tetragonal Y₄AuZn intermetallic (P4/mmm); DFT-PBEsol; density of states within about 0.2 eV of the Fermi level: 1.520 states/eV per atom
monoclinic Cu₂Hg₂S₃Te (Cm); DFT-PBEsol; theoretical band gap: 0.00 eV
orthorhombic HgBeGe₂P₄ (Fmm2); DFT-HSE06; volume: 19.6 Å³ per atom
La3Te4 (I-43d), -2% uniaxial strain along [110]; DFT-PBEsol; density of states within about 0.4 eV of the Fermi level: 0.718 states/eV per atom; energy relative to the unstrained cell: 3.021 meV/atom; uniaxial stress, positive in tension: -1.603 GPa
monoclinic Mn₃Fe₂Co₂ intermetallic (Cm); PBEsol+DMFT; theoretical band gap: 0.00 eV
monoclinic Ge₂Si₇C₃ (Cm); PET-MAD-S 1.6 (machine-learned potential); shear modulus (Hill average): 83.35 GPa; Young's modulus (Hill average): 203.0 GPa; Poisson's ratio (Hill average): 0.218; Vickers hardness (empirical estimate): 12.59 GPa; longitudinal speed of sound in a polycrystal: 8.139 km/s; transverse speed of sound in a polycrystal: 4.889 km/s
monoclinic PdCo₂Pt₅Ni₂ intermetallic (P2/m); PBEsol+DMFT; largest lasting moment of a d shell in the paramagnet: 1.433 μB; largest instantaneous moment of a d shell: 1.863 μB; mass enhancement of the quasiparticles: 2.448
monoclinic Sn₃Si₂GeN₈ (Cm), at 2.5 GPa; DFT-r2SCAN; hole mass (harmonic mean over directions): 0.707 m_e
1T-NbSe2 (P-3m1), +1.2% uniaxial strain along [11-20]; optB88-vdW; volume: 22.7 Å³ per atom; vs experiment: unstrained NbSe2 (P-6m2): volume 22.24 Å³/atom (diffraction)
orthorhombic B₃AlP₃As (Pmm2); GFN1-xTB (tight binding); bulk modulus: 127 GPa
Zn2Pb2SSe2Te (Amm2); DFT-HSE06; theoretical band gap: 1.10 eV
trigonal LaLiCdAs₂ (lanthanum lithium cadmium arsenide) (P3m1), (0001)-plane biaxial strain: +0.75%; DSH; theoretical band gap: 1.23 eV